Calculated properties

Calculations on CdMgSSe [P3m1, #156] (biaxially strained by +0.75% in the (0001) plane) with revTPSS yield a calculated band gap of 1.83 eV.
Calculations on YN [P63/mmc] with PET-MAD-S 1.6 (machine-learned potential) yield a V/N of 17.2 Å³/atom. When YN (Fm-3m) is measured, the volume is 14.65 Å³/atom (diffraction).
With GGA-PBE, we obtain for KSbS2 [C2/c] (+1.12% shear strain between [001] and [010]) an electron band mass of 0.49 m_0.
Calculations on MoAl3 [I4/mmm, #139] with GGA-PBEsol yield a V/N of 14.8 Å³/atom. In the lab, MoAl3 (Cm) shows a volume of 15.11 Å³/atom (diffraction).
With SevenNet-l3i5 (machine-learned potential), we obtain for tetragonal SiS2 [I-42d] (-4.5% uniaxial strain along [100], other dimensions held) a lowest zone-center optical phonon frequency (negative if imaginary) of 104.0 cm^-1.
With GGA-PBEsol, we obtain for NaH2AlCO5 [Imma, #74] ([001] axis strained uniaxially by -1%) (remark: doubtful) a harmonic mean of the directional hole effective masses of 3.889 m_0.
Calculations on B31 nickel monosilicide ([010] axis strained uniaxially by +1%) with GGA-PBEsol yield a V/N of 11.8 Å³/atom. Experimentally, unstrained NiSi (Pnma) has a volume of 12.10 Å³/atom (diffraction).
Calculations on LuN [Fm-3m] (+1.6% biaxial strain in the (001) plane, other dimensions held) with WC yield a near-Fermi-level density of states (DOS, window half-width ≈ 0.2 eV) of 0.036 states/eV per atom.
Calculations on α-germanium nitride (biaxially strained by -0.8% in the (0001) plane) with GGA-PBEsol yield a static k value of 10.0. Measurements on Ge3N4 (phase not stated) find a static permittivity of 6.5 (film).
With GGA-PBE, we obtain for CuAuSn [I4/mmm, #139] (biaxially strained by -1.5% in the (110) plane) a V/N of 18.5 Å³/atom.
With PW91, we obtain for CSi9 [Cm, #8] (-3.6% [001] uniaxial strain, lateral dimensions fixed) (remark: doubtful) a near-Fermi-level density of states (DOS, window half-width ≈ 0.2 eV) of 0.042 states/eV per atom.
Calculations on calcium nitride fluoride (Ca2NF) [P-3m1, #164] with GGA-PBE yield a formation energy per atom of -1.97 eV/atom.
Calculations on Mg3CTe [Pm-3m, #221] (biaxially strained by +1.6% in the (001) plane) with GGA-PBEsol (remark: without LO-TO splitting) yield a highest phonon wavenumber at q = 0 (without LO–TO splitting) of 551 cm^-1.
Calculations on HfZrO4 [I41/a] with SevenNet-l3i5 (machine-learned potential) yield a V/N of 11.5 Å³/atom.
With WC, we obtain for GaAl3 [Cmmm, #65] a V/N of 16.4 Å³/atom.
Calculations on Al4PSb3 [Pmm2] (+1% biaxial strain in the (001) plane) with PBE+D3 yield a strain energy of 1.510 meV atom⁻¹ and an avg. in-plane stress (+ = tension) of 0.881 GPa.
Calculations on galena (lead sulfide) with GW (G₀W₀@PBE) yield a calculated band gap of 0.82 eV. When it is measured, the band gap is 0.41 eV (cubic, 298 K).
With GGA-PBE, we obtain for an atomically thin sheet of LiFeI4 a net magnetization of 0.00 Bohr magnetons per atom.
Calculations on K2PdO2 [Immm, #71] (lattice parameters set to Ag2PdO2 values) with GGA-PBEsol yield a nearest-neighbor distance averaged over all atoms of 2.101 Å and an avg. NN distance at the K site (2 neighbors) of 2.286 Å.
With GGA-PBE, we obtain for VNbC2 [P-6m2, #187] (15 GPa) a net magnetization of 0.15 Bohr magnetons per atom.
With SevenNet-0 (machine-learned potential), we obtain for Hf2Zr4CO5 [P3m1, #156] a formation energy per atom of -2.13 eV/atom.
With GGA-PBEsol, we obtain for NiCuAl [P3m1, #156] (biaxially strained by +1.2% in the (10-10) plane) a density of states at the Fermi level of 0.505 states/eV per atom, a Fermi velocity averaged over the Fermi surface of 5.208 10⁵ m/s, a strain energy of 2.584 meV atom⁻¹ and an avg. in-plane stress (+ = tension) of 2.843 GPa.
With r²SCAN, we obtain for TaCrAlC [P63mc, #186] a near-Fermi-level density of states (DOS, window half-width ≈ 0.2 eV) of 0.507 states/eV per atom.
With GGA-PBEsol, we obtain for LiCaP [P-62m, #189] (biaxially strained by +2% in the (0001) plane) (remark: without LO-TO splitting) a highest phonon wavenumber at q = 0 (without LO–TO splitting) of 383 cm^-1.
With LDA, we obtain for LaCd2 [P6/mmm] a lowest zone-center optical phonon frequency (negative if imaginary) of 74.04 cm^-1.
With GGA-PBEsol, we obtain for FeCoB2 [Pmn21, #31] (biaxially strained by +3% in the (001) plane) a V/N of 8.0 Å³/atom.
With HSE06@PBE, we obtain for Ge3Si3N8 [R3] (-1.2% biaxial strain in the (0001) plane) a calculated minimum direct band gap of 4.714 eV.
Calculations on Li4Ag2CoO4 [P42/nmc, #137] with r²SCAN yield a max. atomic spin moment m_s of 2.600 μ_B.
Calculations on bct tin [I4/mmm, #139] with GGA-PBEsol yield a mass density of 7.552 g/cm³, a nearest-neighbor distance averaged over all atoms of 3.251 Å, a unit-cell parameter a of 3.570 Å, a unit-cell parameter c of 4.095 Å and an avg. NN distance at the Sn site (12 neighbors) of 3.357 Å. In experiments on it, a = 3.182, c = 5.831 Å (diffraction). In experiments on Sn (phase not stated), the density is 7.3 g/cm³ (293 K, higher of two allotrope values).
Calculations on GeTiCSn [Pmm2] (-0.5% biaxial strain in the (001) plane) with LDA yield a calculated band gap of 0.00 eV.
Calculations on SnSi2Ge3 [C222, #21] with GGA-PBEsol yield a formation energy per atom of 0.06 eV/atom.
Calculations on In3GaN3As [P3m1] (+1% biaxial strain in the (11-20) plane) with SevenNet-0 (machine-learned potential) (remark: doubtful: it relaxed to a cell whose proportions differ from the given one's by over 8%; without LO-TO splitting) yield a highest phonon wavenumber at q = 0 (without LO–TO splitting) of 482 cm^-1.